Computed values

In4N8Sc3Y (P3m1) was studied in DFT-PBEsol (remark: doubtful), where its hole effective mass mh* harmonically averaged over directions equals 3.982 mₑ.
In the lab, unstrained CoSbS (pararammelsbergite type, Pbca) shows a band gap of 0.5 eV (thermal gap, from data above 600 K, resistivity vs temperature). cobalt antimony sulfide (P213) (-1.5% uniaxial strain along [001], other dimensions held) was studied in GLLB-SC, where its calculated band gap equals 0.77 eV.
Within DFT-r2SCAN, C3Ta5 (P63/mcm) is found to have an enthalpy of formation of 0.06 eV/atom.
Within DFT (LDA), InGaAl2O6 (R3) (R3 order with 62% unlike pairs) (remark: doubtful: it includes the strain energy of another functional's geometry) is found to have an enthalpy of formation of -2.67 eV/atom.
Bi2GeSb2Te7 (P3m1) (+1.5% biaxial strain in the (0001) plane, other dimensions held) was studied in HSE06@PBE (remark: doubtful: the step to a band edge, which was taken from another method's bands, may not hold here), where its calculated minimum vertical band gap equals 0.461 eV.
SrCd2S3 (Cmmm) was studied in DFT-PBEsol, where its lattice constant a equals 5.160 Å, its b-axis length equals 14.85 Å, its length of lattice vector c equals 3.934 Å, its ρ_calc equals 4.502 g/cc and its nearest-neighbor distance averaged over all atoms equals 2.608 Å.
Within DFT-PBE, Mg3CdZn4O8 (Pm) (-1.2% biaxial strain in the (001) plane) is found to have an average volume per atom of 12.7 Å³/atom.
As measured, AuCu (P4/mmm) has a formation enthalpy of -18 kJ/mol (at 320 K, by liquid tin solution calorimetry). Within DFT-PBE, AuCu I is found to have an enthalpy of formation of -0.06 eV/atom.
In experiments on AgInTe2 (I-42d), the formation enthalpy is -115.1 kJ/mol (powder, 298 K, solid-state EMF at 420-489 K). silver indium telluride (R3m) was studied in DFT-PBE, where its enthalpy of formation equals -0.23 eV/atom.
Within DFT-PBE, MoN2Ti (P-3m1) is found to have an enthalpy of formation of -0.99 eV/atom.
In the lab, Ag (Fm-3m) shows a volume of 17.05 Å³/atom (293 K, diffraction). Within PET-MAD-S 1.6 (machine-learned potential), Ag (Fm-3m) is found to have an average volume per atom of 17.5 Å³/atom.
GeIrPtSi (Pmn21) was studied in LDA+SOC, where its near-Fermi-level density of states (DOS, window half-width ≈ 0.2 eV) equals 0.154 states/eV per atom.
AlCNbTi (P-6m2) was studied in DFT-r2SCAN, where its near-Fermi-level density of states (DOS, window half-width ≈ 0.4 eV) equals 0.325 states/eV per atom and its configurational energy relative to the ordered P-3m1 structure containing 0% unlike pairs equals -20.72 meV/atom.
Within RPBE, AuCeSn (P63mc) (+1% uniaxial strain along [0001]) is found to have a near-Fermi-level density of states (DOS, window half-width ≈ 0.2 eV) of 2.423 states/eV per atom, an electron spin polarization in an energy window around EF of 95.61 % and a maximum site-projected spin moment of 0.784 μB.
Within DFT-PBE, CaCdSn2 (P4/mmm) is found to have a lowest optical-branch frequency at the BZ center (negative for an imaginary mode) of 47.81 1/cm.
Within DFT-PBE, κ-CoHf9W4 is found to have a calculated Eg sampled on the k-grid (possibly larger than the full-zone gap, set to 0 when less than 0.1 eV) of 0.00 eV.